DFT results

Formula; Symmetry; System; experimental value; Functional; Remark; Magnetic moment [μ_B/atom]
CmPt₂; Fd3̄m; +1% uniaxial strain along [111], other dimensions held; -; rVV10; -; 2.32
MnGe; P6/mmm; spins ferromagnetic; "MnGe (B20, P213): saturation moment per atom = 0.95 μB (in a saturating field, 5 K, approximate; field-induced technical saturation above about 13 T, helimagnet, magnetization curves)"; MVS; -; 1.17
V₄ZrS₁₀; P3̄m1; -3% biaxial strain in the (0001) plane; -; TASK; -; 0.27
AmOBr (americium oxybromide); -; two-dimensional crystal, +1.5% biaxial strain in its plane; -; PBEsol+U; -; 2.00
Fe₂Si (diiron silicide); P3̄m1; -1.6% uniaxial strain along [0001]; -; r²SCAN; doubtful; 0.66
U₂N₂S; P3̄m1; -; -; PBEsol; doubtful; 0.46
MgCoPI; Pmm2; -; -; LDA; -; 0.52
BaV2PbO6; P4/mmm; -; -; WC; -; 0.08
Co₄RhNiAl₆; Imm2; +1% uniaxial strain along [001], other dimensions held; -; HSE12s; -; 0.45
CoNi₅; P4/mmm; +1% biaxial strain in the (001) plane; -; r²SCAN; -; 0.92
Mn₂Ga₅; P4/mbm; -; saturation moment per atom = 0.3871 μB (magnetisation measurement); r²SCAN; -; 0.74
FeIn₄; Im3̄m; spins parallel; -; PBEsol; doubtful; 0.36
UNi5Si3; P4/mmm; -; -; HSE06; -; 0.39
Mg2MnWO6; P21/c; spins ferromagnetic; -; N12-SX; -; 0.50
LuNiO3; Pnma; +6.75% shear strain between [010] and [100]; -; r²SCAN; -; 0.20
Y₂FeAu; P4/mmm; -1.5% biaxial strain in the (001) plane; -; r²SCAN; doubtful; 0.47